Computed values

According to HISS, the (110) face of Ni3In4 (No. 12) (7.8 Å thick film) has a calculated Eg of 0.00 eV.
According to hybrid DFT (HSE06), the (100) face of PdCu5 (No. 65) (7.3 Å thick film) has a calculated Eg of 0.00 eV.
At the r2SCAN+rVV10 level, Ti3Sn (No. 63) shows a calculated Eg of 0.00 eV.
At the HISS level, the (010) face of Ga3N2P (No. 36) (8.8 Å thick film) shows a calculated Eg of 3.03 eV.
At the DFT (r2SCAN) level, the (10-10) face of Ca3Mg3In2Ga (No. 189) (13.7 Å thick film) shows a calculated Eg of 0.00 eV.
At the r2SCAN+SOC level, ScIrGa (No. 189) shows a calculated Eg of 0.00 eV.
At the DFT-PBEsol level, SrBF5 (No. 38) shows a calculated Eg of 6.93 eV.
At the hybrid DFT (HSE06) level, InSnO2 (No. 12) shows a calculated Eg of 0.00 eV.
At the hybrid DFT (HSE06) level, La8Bi2As3PTe2 (No. 12) shows a calculated Eg of 0.00 eV.
According to hybrid DFT (HSE06), Cd4Sn3GeAs8 (No. 119) has a calculated Eg of 0.00 eV.
According to r2SCAN0, LaSc2AlO6 (R3) has a calculated Eg of 7.43 eV.
At the DFT (r2SCAN) level, OsTlO3 (No. 148) (remark: doubtful: the gap is so narrow that the bands may be crossed or inverted) shows a calculated Eg of 0.09 eV.
At the DFT-PBEsol level, Cu3Ge (No. 194) shows a calculated Eg of 0.00 eV.
According to hybrid DFT (HSE06), the (001) face of SbP5 (No. 11) (5.4 Å thick film) has a calculated Eg of 1.20 eV.
At the hybrid DFT (HSE06) level, Mg2Cd3S3Te2 (No. 160) shows a calculated Eg of 1.02 eV.
At the hybrid DFT (HSE06) level, the (11-20) face of CsGaBiH (No. 156) (11.3 Å thick film) shows a calculated Eg of 1.70 eV.
According to DFT (r2SCAN), the (001) face of Na2ThAg2Se4 (No. 12) (20.8 Å thick film) has a calculated Eg of 1.65 eV.
At the hybrid DFT (HSE06) level, the (10-10) face of MgGdAg (No. 189) (13.2 Å thick film) (remark: not the ground state) shows a calculated Eg of 0.00 eV.
According to WC, V-phase Sc2AlSi2 has a calculated Eg of 0.00 eV.
According to hybrid DFT (HSE06), ZnAl2Se2S2 (No. 111) has a calculated Eg of 3.29 eV.
According to hybrid DFT (HSE06), the (010) face of LaYPd2In4 (No. 38) (6.8 Å thick film) has a calculated Eg of 0.00 eV.
At the DFT (LDA) level, hexagonal WC (No. 187) shows a calculated Eg of 0.00 eV. When WC (P-6m2) is measured, the band gap is 0 eV (a metal, no gap).
At the DFT-PBEsol level, the (100) face of D023 MgAg3 (6.1 Å thick film) shows a calculated Eg of 0.00 eV.
At the hybrid DFT (HSE06) level, the (001) surface of Ta2Mn (I4/mmm) (19.3 Å film) shows a calculated Eg of 0.00 eV.
According to hybrid DFT (HSE06), CdHgTe2 (No. 122) has a calculated Eg of 0.69 eV.
According to DFT-PBEsol, the (10-11) surface of Ca4Au2Ge (R-3m) (12.9 Å film) has a calculated Eg of 0.00 eV.
According to HISS, InB2NSb2 (Cm) has a calculated Eg of 0.00 eV.
At the hybrid DFT (HSE06) level, a (11-20) slab of Sc2InS (~9 Å thick, indexed on the ordered crystal's axes, outermost S replaced by Se) shows a calculated Eg of 0.00 eV.
At the BEEF-vdW level, a (110) film of Y2NiZn (about 10 Å thick) shows a calculated Eg of 0.00 eV.
At the hybrid DFT (HSE06) level, the (100) face of BaSe2S (No. 113) (14.1 Å thick film) shows a calculated Eg of 1.95 eV.
According to HISS, a (100) slab of FePd2Cu (t_film ≈ 8 Å, surface ∥ parent {110}_tet, Ag replacing the outermost Cu) has a calculated Eg of 0.00 eV.
According to DFT-PBEsol, the (110) face of Ba2YNbO6 (No. 225) (8.9 Å thick film) has a calculated Eg of 2.36 eV. In the lab, bulk Ba2YNbO6 (Fm-3m) shows a band gap of 3.8 eV (powder, diffuse reflectance).